DFT results

Q: What does a hybrid's calculation of manganese's light (HSE06 ΔSCF on r2SCAN+U's structure, scaled to measurement) give for Mg3NF3 (Pm-3m, cubic)?
A: The Mn²⁺ emission energy is 1.83 eV.

Task: estimate the r2SCAN+rVV10 result for bcc columbium.
Answer: density ρ 8.64 g/cm³, energy of cohesion 6.77 eV per atom and density of states at the Fermi level 1.401 per eV per atom
In experiments on it, the density is 8.57 g/cm³ (at STP) and the cohesive energy is 7.47 eV per atom (0 K).